DFT results

| formula | symmetry | case | theory | remark | maximum zone-center phonon frequency (no LO-TO splitting) [1/cm] | observed |
|---|---|---|---|---|---|---|
| Nb6Pd3Au | Amm2 | - | PET-OMat-S (machine-learned potential) | without LO-TO splitting | 228 | - |
| Co₂Pt₂Cu | Imm2 | - | EAM (force field) | without LO-TO splitting | 264 | - |
| gray As | - | - | rev-vdW-DF2 | without LO-TO splitting | 238 | highest zone-centre phonon 257 cm⁻¹ (A7, A1g mode, approximate, Raman spectroscopy) |
| Sc₂IrZn | Fm3̄m | - | PET-OMat-S (machine-learned potential) | without LO-TO splitting | 250 | - |
| HgPb₃Se₂Te₂ | Cmmm | - | MACE-MPA-0 (machine-learned potential) | without LO-TO splitting | 123 | - |
| Ti₃Mo₁₃ | Amm2 | - | MACE-MPA-0 (machine-learned potential) | without LO-TO splitting | 277 | - |
| MgZrNi₂Sb₂ | R3m | - | SevenNet-0 (machine-learned potential) | without LO-TO splitting | 217 | - |
| Cr₆GaP | Pm3̄ | - | SevenNet-l3i5 (machine-learned potential) | without LO-TO splitting | 339 | - |
| beta-Mg₂Si | - | +0.8% uniaxial strain parallel to [111] | PBEsol+D3(BJ) | without LO-TO splitting | 302 | unstrained Mg2Si (Fm-3m): highest zone-centre phonon 266.9 cm⁻¹ (300 K, infrared-active TO mode) |
| C6H10BrNPbS2 | P-1 | - | PET-OMAD-S+D3(BJ) (machine-learned potential) | without LO-TO splitting | 3018 | - |
| orthorhombic KAlO₂ | - | (001) biaxial strain, ε = -0.8% | r²SCAN | without LO-TO splitting | 932 | - |
| TiNi₂Ga | P4/mmm | with the lattice vectors of TiNi₂Al | HSE06 | without LO-TO splitting | 281 | - |